First-principles data

Formula & Symmetry & System & Theory & Remark & Result & measured \\
\hline
UGe3 & Pm-3m, #221 & (111)-oriented surface, 9.6-Å-thick slab & GGA-PBEsol & - & surface energy 1.39 J/m2 & - \\
CaFeIrP2 & I-4m2, #119 & neutral point defect V_Ir, 25 atoms per supercell & r²SCAN & - & mean outward shift of the defect site's first shell of neighbours -0.241 Å; largest shift of a host atom 0.255 Å & - \\
LaAgCdP2 & P3m1, #156 & neutral point defect Cd_La, 45-atom simulation cell, with respect to the elemental phases & SCAN+rVV10 & doubtful: it includes the strain energy of another functional's geometry & formation energy 4.93 eV & - \\
Ta2Pt9Ni & P4/mmm, #123 & neutral point defect V_Pt (site 4 of 4), 24-atom simulation cell, with respect to the elemental phases & GGA-PBEsol & - & formation energy 1.91 eV & - \\
AlSn4 & Ccce & - & HSE & - & calculated band gap 0.00 eV & - \\
Sc4Ir2Pt & R-3m, #166 & (10-11)-oriented surface, 11.5-Å-thick slab & r2SCAN-L & - & work function 2.99 eV & - \\
MgCd2CuO4 & Cmmm, #65 & - & LDA & doubtful: it includes the strain energy of another functional's geometry & formation energy -1.33 eV/atom & - \\
scheelite-type calcium molybdate & - & (001)-oriented surface, 5.7-Å-thick slab & HSE06@PBE & - & calculated band gap 5.51 eV & bulk CaMoO4 (tetragonal scheelite, I41/a): band gap = 4.5 eV (single crystal, optical absorption) \\
HfSn4SSe9 & Cm, #8 & - & PET-MAD-S 1.6+D3(BJ) (machine-learned potential) & - & shear modulus (Hill average) 19.13 GPa; Young's modulus (Hill average) 48.39 GPa; Poisson's ratio (Hill average) 0.265 & - \\
SrHN & Cmcm, #63 & (001)-oriented surface, 10.8-Å-thick slab & r²SCAN & - & surface energy 0.37 J/m2 & - \\
Co5Pd3 & I4/mmm, #139 & neutral point defect V_Co (next to 8 Co and 4 Pd), 32 atoms per supercell & PBEsol+SOC & - & density of states within about 0.4 eV of the Fermi level 1.175 states/eV per atom; net spin moment of the cell 37.94 μB; largest spin moment on one atom 1.870 μB; largest orbital moment on one atom, in size 0.106 μB & - \\
ordered Zr0.5Ti0.5Pd & - & film, in (110) orientation,, thickness ≈ 13 Å, indices referred to the ordered cell & vdW-DF-cx & - & calculated band gap 0.00 eV & - \\